Computed values

1. tetragonal TiAgAl2 in P4mm, no. 99: r2SCAN+SOC theoretical band gap 0.0 eV
2. monoclinic La2Pd2Au3 in C2/m, no. 12: r2SCAN+SOC theoretical band gap 0.0 eV
3. Co4Ni in C2/m: PBEsol+DMFT theoretical band gap 0.0 eV
4. cubic AuInSn in F-43m, no. 216, (110)-oriented surface, film 9.3 angstroms in thickness: HSE06 theoretical band gap 0.0 eV
5. Bi2Sb4STe8 in Cm, sheet, 2 layers: HSEsol+SOC theoretical band gap 0.2 eV
6. cubic BaNiSb in P213, no. 198, (110)-oriented surface, film 9.7 angstroms in thickness: HSE06 theoretical band gap 0.0 eV
7. triclinic CuAg3Si2S2Se4 in P1, no. 1: r2SCAN0 theoretical band gap 2.8 eV
8. monoclinic ScSbSe3 in P21/m, no. 11, nanosheet, 1 monolayer: r2SCAN+D3(BJ) theoretical band gap 1.0 eV
9. monoclinic AgGe2As3 in Cc, no. 9, (010)-oriented surface, film 6.1 angstroms in thickness: HSE06 theoretical band gap 0.0 eV
10. tetragonal Nb3B2 in P4/mbm, no. 127, (101)-oriented surface, film 4.3 angstroms in thickness: HISS theoretical band gap 0.0 eV [lab value: bulk Nb3B2 (P4/mbm): band gap 0 eV (metallic, no gap)]
11. CsCl-type PtAl, (110)-oriented surface, film 6.5 angstroms in thickness: vdW-DF-cx theoretical band gap 0.0 eV [lab value: bulk PtAl (P213): band gap 0 eV (a metal, no gap)]
12. monoclinic Ga2Ti2O7 in P21/c, no. 14, (010)-oriented surface, film 14.7 angstroms in thickness: HSE06 theoretical band gap 4.9 eV
13. monoclinic MgCd3Zn2S6 in Cm, no. 8: HSE06 theoretical band gap 2.7 eV
14. tetragonal Rh2ZnGe in P4/mmm, no. 123, (110)-oriented surface, film 6.4 angstroms in thickness: HSEsol theoretical band gap 0.0 eV
15. CoAg2Cu3 in P-3m1, (11-20) surface, 8.0 Å film: HSE06 theoretical band gap 0.0 eV
16. monoclinic elemental selenium (Se) in C2/c, no. 15: r2SCAN+D3(BJ) (remark: doubtful: it relaxed to a cell whose proportions differ from the given one's by over 8%) theoretical band gap 0.5 eV [lab value: Se (P3121): band gap 1.74 eV]